Simulation summary

With PET-MAD-S 1.6 (machine-learned potential), we obtain for La6Te4SO [C2/m] (at 4 GPa) (remark: without LO-TO splitting) a top zone-centre optical mode of 273 cm⁻¹. Calculations on Nb2Ca4Se9 [P6_3/m] with DFT-PBEsol yield an electron band mass of 0.56 mₑ. With M05, we obtain for Cd3Se2Te [Pmm2] (constrained to the Hg3Se2Te lattice) a computed direct band gap of 2.320 eV. With rSCAN, we obtain for NbZrCN [R3m] an electronic DOS in a window of about ±0.2 eV centered on the Fermi energy of 0.327 states/eV per atom and a Fermi-surface average of vF of 6.758 10⁵ m/s. Calculations on AgCu2Pd [P4/mmm] with DFT-PBEsol (remark: without LO-TO splitting) yield a top zone-centre optical mode of 229 cm⁻¹. With PET-OMAD-S (machine-learned potential), we obtain for W4NbZr [F-43m] an atomic volume of 17.6 A^3/atom. Calculations on Al3GaIn2Se3S3 [P31m] with HSE06+D3 yield a mass per unit volume of 3.923 g/cc, an average nearest-neighbor distance of 2.419 Å, a lattice parameter a of 6.490 Å, a lattice parameter c of 8.277 Å, an average distance d_avg from Ga to the 4 nearest atoms of 2.458 Å and an average distance d_avg from In to the 4 nearest atoms of 2.605 Å. With evGW0@r²SCAN, we obtain for CdB2PbO6 [R-3] a computed energy gap of 2.97 eV. With WC, we obtain for Cd3MgSeTe3 [Amm2] (remark: doubtful: it includes the strain energy of another functional's geometry) a ΔEf of -0.52 eV per atom. Experimentally, unstrained CdS (P63mc) has a thermal conductivity of 20 W/(m K) (283 K, handbook value). Experimentally, unstrained CdS (greenockite, P63mc) has a thermal conductivity of 14 W/(m K) (in the basal plane). Experimentally, unstrained CdS (wurtzite, P63mc) has a thermal conductivity of 0.2 W/(cm K) (along c). Calculations on wurtzite CdS [P63mc] (+2% uniaxial strain along [11-20]) with DFT-PBEsol yield a lowest q = 0 optical phonon frequency ν_opt (minus sign if imaginary) of 42.59 cm⁻¹, a directionally averaged lattice thermal conductivity κL at 300 K of 13.90 W/(m K), a κ_lat ⊥ c at 300 K of 13.90 W/(m K), a c-axis lattice thermal conductivity at 300 K of 13.90 W/(m K) and a κl,avg (300 K, no isotope scattering) of 14.62 W/(m K). With rVV10, we obtain for ZrTe2 [R-3m] ((0001) in-plane biaxial strain of +0.5%) an atomic volume of 32.6 A^3/atom. Calculations on In2Ag2SeS3 [C2] ((001) in-plane biaxial strain of +1.5%) with DFT-r2SCAN yield an atomic volume of 25.7 A^3/atom.